First-principles data

Within HSE06 hybrid DFT, WSe₃ (tungsten triselenide) [P4̄2₁m] is found to have a theoretical energy gap of 0.00 eV. BiNiO3 [R-3c] was studied in TPSS, where its theoretical energy gap equals 0.00 eV. Experiment gives BiNiO3 (triclinic distorted perovskite, P-1) a band gap of 1.1 eV (powder, soft X-ray emission and absorption). Within HSE06+D3, He [Im-3m] (at 2 GPa) is found to have a theoretical energy gap of 20.63 eV. PtTa₂Te₆ [C2/m] (on the lattice of PtV2Te6) was studied in MS-B86bl, where its theoretical energy gap equals 0.00 eV. RaCrS₂ [P4/nmm] (+4.5% biaxial strain in the (001) plane, other dimensions held) was studied in HSE06 hybrid DFT (remark: doubtful), where its theoretical energy gap equals 0.86 eV. Within DD-RSH-CAM, NaSrRhF₆ [P312] (+2.4% biaxial strain in the (0001) plane, other dimensions held) (remark: doubtful: the step to a band edge, which was taken from another method's bands, may not hold here) is found to have a theoretical energy gap of 9.42 eV. PbMgSeTe [P4mm] was studied in DFT-LDA, where its theoretical energy gap equals 0.00 eV. Within GFN1-xTB (tight binding), rhombohedral tungsten disulfide (+4.5% shear strain between [1-100] and [11-20]) is found to have a theoretical energy gap of 1.82 eV. In the lab, unstrained WS2 (3R, R3m) shows an optical gap of 2.07 eV.